Task: estimate the r²SCAN result for Cu substituting for Zn (site 1 of 2) in Zn3V2O8 (Cmce) (1 in 6).
Answer: M_tot per cell 1 μ_B and largest atomic spin magnetic moment 0.679 μ_B

Q: What does HSE06 give for a neutral Ca-on-Ir antisite in CaIr4Zn8 (I4/mmm) (26-atom cell)?
A: The near-Fermi-level density of states (DOS, window half-width ≈ 0.4 eV) is 0.303 states/eV per atom.

Task: estimate the PBEsol result for a neutral Li antisite on the Ir site (Li(Ir)) in lithium iridium fluoride LiIrF₆ (No. 148) (32-atom simulation cell).
Answer: near-Fermi-level density of states (DOS, window half-width ≈ 0.4 eV) 0.400 states/eV per atom, spin polarisation near the Fermi level -78.51 %, M_tot per cell 4 μ_B and largest atomic spin magnetic moment 1.081 μ_B

Task: estimate the r²SCAN result for cadmium diarsenide(001) surface (No. 92) (t_film = 15.5 Å).
Answer: calculated energy gap 1.41 eV
Experiment gives bulk CdAs2 (I4122) a band gap of 0.99 eV (300 K, optical absorption).

Task: estimate the PBEsol result for cubic ReO3 (Pm-3m).
Answer: near-Fermi-level density of states (DOS, window half-width ≈ 0.4 eV) 0.233 states/eV per atom

Q: What does PBEsol+D3 give for Pb on the Si site (Pb(Si)) in high-pressure clinoenstatite (magnesium metasilicate) (1-in-8 replacement) (remark: doubtful: it includes the strain energy of another functional's geometry)?
A: The energy of substitution is 7.56 eV.

Q: What does HSE12 give for the (110) face of scandium indium aluminum nitride Sc₂InAlN₄ (No. 123) (t_film = 4.4 Å)?
A: The calculated minimum direct energy gap is 1.801 eV.

Q: What does EAM (force field) give for intermetallic Co₅Ni (No. 6)?
A: The cell volume per atom is 11.1 Å^3/atom.

Task: estimate the HISS result for the (11-20) surface of PbSnSe2 (R-3m) (10.6 Å film) (remark: doubtful: it includes the strain energy of another functional's geometry).
Answer: surface energy γ 0.41 J/m2

Q: What does PBEsol give for a neutral Pd antisite on the As site (Pd(As)) in barium lanthanum palladium arsenide BaLaPd₂As₂ (No. 164) (24-atom supercell, elemental reference states)?
A: The formation energy is 2.14 eV.

Task: estimate the HSE06 result for Ag₂GeSbS₄(010) surface (No. 31) (t_film = 12.0 Å).
Answer: calculated energy gap 0.00 eV

Task: estimate the vdW-DF-cx result for Cl on the F site (Cl(F)) in calcium nickel fluoride CaNiF₆ (No. 148) (1-in-24 replacement) (remark: doubtful: it includes the strain energy of another functional's geometry).
Answer: energy of substitution 1.73 eV